Compound & Symmetry & Case & Theory & Remark & Result & measured \\
\hline
BaSrCa4P2Bi2 & P4mm & P4mm order with 0% unlike pairs & SevenNet-0 (machine-learned potential) & - & energy relative to the I4mm order -19.09 meV/atom & - \\
CoAu2CuGe2 & C2/m & on the lattice of CoAu2CuSn2 & PBEsol+DMFT & - & theoretical band gap 0.00 eV & - \\
Ca3Sc2O6 & I4/mmm & - & WC & - & hole mass (harmonic mean over directions) 1.191 m_e & - \\
CuF2 & P42/mnm & - & LDA & not the ground state & volume 10.6 Å³ per atom & CuF2 (P21/c): volume = 11.45 Å³/atom (diffraction) \\
CaPdCl6 & R-3m & - & r2SCAN+D3(BJ) & - & formation energy -1.34 eV per atom & - \\
K3RhClF5 & Cm & - & vdW-DF-cx & - & formation energy -2.40 eV per atom & - \\
Ba2OTe & P4/nmm & -3% biaxial strain in the (001) plane & rSCAN & - & theoretical band gap 2.11 eV & unstrained Ba2OTe (P4/nmm): band gap = 2.93 eV (single crystal, optical absorption edge) \\
boron monoselenide & Fmm2 & - & HSEsol & - & theoretical smallest direct gap 3.903 eV; median energy of the optical transitions 7.122 eV & - \\
ordered Zr0.5Ti0.5N & Cm & - & r²SCAN & - & volume 10.8 Å³ per atom & - \\
ordered InP0.5Sb0.5 & P3m1 & - & PET-MAD-S 1.6 (machine-learned potential) & - & shear modulus (Hill average) 23.71 GPa; Young's modulus (Hill average) 61.70 GPa; elastic constant C11 83.27 GPa; elastic constant C12 36.35 GPa; elastic constant C13 30.68 GPa; elastic constant C33 104.6 GPa & - \\
AlHf2NbO8 & I-4m2 & -0.8% biaxial strain in the (001) plane & HSE06 & - & strain normal to the (001) plane 0.570 % & - \\
MnPtCu2 & P4/mmm & at 10 GPa & LDA & - & volume 11.9 Å³ per atom & - \\
ordered ScTe0.5S0.5 & R-3m & - & HSE06 & - & volume 21.0 Å³ per atom & - \\
NpAl3 & Pm-3m & +4.5% uniaxial strain along [110], other dimensions held & PBEsol & not the ground state & lowest optical phonon at the zone centre (negative if imaginary) 158.3 cm⁻¹ & - \\
InAl4As4Sb & R3m & +1% biaxial strain in the (0001) plane & HSE06 & - & theoretical band gap 1.28 eV & - \\
anti-NiAs-type niobium mononitride & - & at 1.5 GPa & HSE06 & - & density of states within about 0.2 eV of the Fermi level 0.190 states/eV per atom; mean Fermi velocity 5.675 10⁵ m/s & - \\
germanium carbide & P3m1 & at 6 GPa & GFN1-xTB (tight binding) & - & theoretical smallest direct gap 3.440 eV & - \\
Hf2Ti2In2AlGa & Pmm2 & - & PBEsol & - & volume 18.2 Å³ per atom & - \\
ReNiSn & P-43m & at 20 GPa & r²SCAN & - & magnetic moment 0.15 μB per atom & - \\
ferroelectric thiourea (CH4N2S) & - & at 2 GPa & r2SCAN+D3(BJ)-ATM & - & volume 9.4 Å³ per atom & - \\
Y2C electride & R-3m & +3.38% shear strain between [11-20] and [0001] & MS2 & - & theoretical band gap 0.00 eV & unstrained Y2C (R-3m): band gap = 0 eV (metallic, no gap) \\
PbSi9C2 & P3m1 & - & r2SCAN+rVV10 & - & density of states within about 0.4 eV of the Fermi level 0.146 states/eV per atom & - \\
antiperovskite Sr3GeO & Pnma & at 4 GPa & PET-OMat-S+D3(BJ) (machine-learned potential) & - & volume 23.7 Å³ per atom & Sr3GeO (Pnma) at ambient pressure: volume = 25.73 Å³/atom (diffraction) \\
In2Al4P3Sb3 & P3m1 & -3% biaxial strain in the (0001) plane & SCAN0 & - & theoretical band gap 0.78 eV & - \\
KPF6 & R-3 & +5.4% shear strain between [0001] and [11-20] & G0W0+BSE & - & binding energy of the lowest direct exciton 3.047 eV; energy of the lowest bright exciton 10.75 eV; refractive index at 589 nm with excitons 1.379 & - \\
fcc Ar & Fm-3m & at 4.5 GPa & r2SCAN+D3(BJ) & doubtful & hole mass (harmonic mean over directions) 1.536 m_e & - \\
Cs2SbF6 & Fm-3m & - & mBEEF & doubtful: the average over energy may be far from the value at the Fermi level itself, and can even change the other way & density of states within about 0.2 eV of the Fermi level 0.521 states/eV per atom & - \\
K2PtF6 & P-3m1 & - & LDA & - & theoretical smallest direct gap 2.715 eV & - \\
Hf2V3Co & R-3m & - & PBEsol & - & density of states within about 0.2 eV of the Fermi level 0.836 states/eV per atom & - \\
Mg2Sb2O7 & C2/m & - & PBEsol & - & formation energy -1.89 eV per atom & - \\
BaSrHgSi & F-43m & - & r²SCAN & - & density 5.915 g/cm³; mean distance to the nearest neighbour 3.458 Å; lattice constant a 7.986 Å; mean distance from the Si site to its 8 nearest neighbours 3.458 Å & - \\
Pt2Cu2Mn & R-3m & - & r²SCAN & not the ground state & transverse speed of sound in a polycrystal 2.250 km/s; elastic Debye temperature 312.8 K & - \\